Sc2PdAl in P4/mmm by DFT-r2SCAN -> cell volume per atom 19 A^3/atom
AlSb in F-43m by DFT-r2SCAN -> cell volume per atom 29 A^3/atom; vs experimental value: volume = 28.86 Å³/atom (diffraction)
monoclinic BaMn2O(AsO4)2 in C2 by r2SCAN+U -> cell volume per atom 15 A^3/atom
orthorhombic Mn5Ge in Cmmm by DFT-r2SCAN -> cell volume per atom 15 A^3/atom
orthorhombic Mg3TcN4 in Pmn21 by DFT-r2SCAN -> cell volume per atom 13 A^3/atom
La3MgN in Pm-3m by DFT-r2SCAN -> cell volume per atom 28 A^3/atom
cubic MoF6 in Im-3m by r2SCAN+D4 -> cell volume per atom 19 A^3/atom; vs experimental value: MoF6 (Pnma): volume = 14.16 Å³/atom (diffraction)
orthorhombic Fe2Ir in Cmcm, no spin by DFT-r2SCAN -> cell volume per atom 11 A^3/atom
Pr2Ni2In in P4/mbm by DFT-r2SCAN -> cell volume per atom 22 A^3/atom
Co4InO8 in F-43m by DFT-r2SCAN -> cell volume per atom 10 A^3/atom
LaAgTiO4 in P4/nmm by r2SCAN+U -> cell volume per atom 13 A^3/atom; vs experimental value: volume = 13.31 Å³/atom (diffraction)
As6O6S2 in P-1 by DFT-r2SCAN -> cell volume per atom 21 A^3/atom
LaCu2Sn2 in P4/nmm by DFT-r2SCAN -> cell volume per atom 21 A^3/atom; vs experimental value: volume = 20.94 Å³/atom (diffraction)
tetragonal Pr2SbO2 in I4/mmm by DFT-PBEsol -> cell volume per atom 22 A^3/atom
monoclinic PbCu2O2 in C2/c by r2SCAN+U -> cell volume per atom 15 A^3/atom; vs experimental value: volume = 15.08 Å³/atom (diffraction)
BiSbTeSe2 in R3m by r2SCAN+rVV10 -> cell volume per atom 30 A^3/atom